Calculated properties

Q: What does r2SCAN give for BeSe₂Zn (Pmn2₁, no. 31) (remark: without LO-TO splitting)?
A: The top zone-centre optical mode is 535 cm^-1.

Task: estimate the r2SCAN result for CoPb₂ (I4/mcm, no. 140) (remark: without LO-TO splitting).
Answer: top zone-centre optical mode 145 cm^-1

Q: What does LDA give for CsRbHCl (R3m) (-0.8% biaxial strain in the (0001) plane) (remark: without LO-TO splitting)?
A: The top zone-centre optical mode is 605 cm^-1.

Q: What does PET-OMat-S (machine-learned potential) give for Au₃Cu (Pm3̄m, no. 221) (applied [110]–[001] shear of +3.6%) (remark: without LO-TO splitting)?
A: The top zone-centre optical mode is 158 cm^-1.

Q: What does r2SCAN give for Cd₃Mg₂S₅ (Imm2, no. 44) ((100) plane strained biaxially by +2%, remaining dimensions unchanged) (remark: without LO-TO splitting)?
A: The top zone-centre optical mode is 333 cm^-1.

Task: estimate the r2SCAN+D3(BJ) result for Nb₂PdS₄Se₂ (C2/m, no. 12) (uniaxially strained by +1% along [010], zero transverse strain) (remark: without LO-TO splitting).
Answer: top zone-centre optical mode 378 cm^-1

Task: estimate the PBEsol result for 8H-zinc sulphide (under biaxial strain of -0.8% in the (112̄0) plane) (remark: without LO-TO splitting).
Answer: top zone-centre optical mode 343 cm^-1
Experimentally, unstrained ZnS (F-43m) has a highest zone-centre phonon of 277 cm⁻¹ (Raman scattering at room temperature).

Task: estimate the LDA result for AgHg₂InSe₄ (I4̄2m, no. 121) (remark: without LO-TO splitting).
Answer: top zone-centre optical mode 212 cm^-1

Task: estimate the HSE06 result for Pb2SnSTeSe (Imm2) (remark: without LO-TO splitting).
Answer: top zone-centre optical mode 177 cm^-1

Task: estimate the BEEF-vdW result for HfTi2GeC4 (P3m1) (remark: without LO-TO splitting).
Answer: top zone-centre optical mode 690 cm^-1

Q: What does HSE06 give for Br₄Cs₃Fr (Cmmm, no. 65) (remark: without LO-TO splitting)?
A: The top zone-centre optical mode is 82 cm^-1.

Task: estimate the r2SCAN+D3(BJ) result for Se₂SnZn (R3m, no. 160) (remark: without LO-TO splitting).
Answer: top zone-centre optical mode 248 cm^-1

Task: estimate the r2SCAN result for TaCr2 (Fd-3m) (+2.25% biaxial strain in the (111) plane, other dimensions held) (remark: without LO-TO splitting).
Answer: top zone-centre optical mode 382 cm^-1

Q: What does HSE06 give for Ti2AlN (P63/mmc) (+2% uniaxial strain along [1-100]) (remark: without LO-TO splitting)?
A: The top zone-centre optical mode is 619 cm^-1.

Task: estimate the PET-OMAD-S (machine-learned potential) result for Cd₅SSe₅Zn (R3, no. 146) (under biaxial strain of -1% in the (0001) plane) (remark: without LO-TO splitting).
Answer: top zone-centre optical mode 276 cm^-1

Q: What does rVV10 give for S₃Se₃Sn₂Zr (P3m1, no. 156) (at 2 GPa) (remark: without LO-TO splitting)?
A: The top zone-centre optical mode is 319 cm^-1.

Task: estimate the PBEsol result for AlGa₂InP₄ (Pmm2, no. 25) (remark: without LO-TO splitting).
Answer: top zone-centre optical mode 437 cm^-1

Q: What does r2SCAN give for Cd₃MgSeTe₃ (Pmm2, no. 25) (remark: without LO-TO splitting)?
A: The top zone-centre optical mode is 256 cm^-1.

Task: estimate the MACE-MPA-0 (machine-learned potential) result for Mo6AgNi (Pm-3) (remark: without LO-TO splitting).
Answer: top zone-centre optical mode 202 cm^-1

Task: estimate the PET-OMAD-S (machine-learned potential) result for RhZnZr₂ (Fm3̄m, no. 225) (remark: without LO-TO splitting).
Answer: top zone-centre optical mode 187 cm^-1

Q: What does PBEsol give for GaTaO4 (I41md) (remark: without LO-TO splitting)?
A: The top zone-centre optical mode is 850 cm^-1.

Q: What does rVV10 give for V2Se (P4/nmm) (remark: without LO-TO splitting)?
A: The top zone-centre optical mode is 316 cm^-1.

Task: estimate the HSEsol result for B₆Nb₂Zn (P6/mmm, no. 191) (remark: without LO-TO splitting).
Answer: top zone-centre optical mode 906 cm^-1

Q: What does SevenNet-l3i5 (machine-learned potential) give for Al₂As₃In₃N₂ (R3m, no. 160) (remark: without LO-TO splitting)?
A: The top zone-centre optical mode is 600 cm^-1.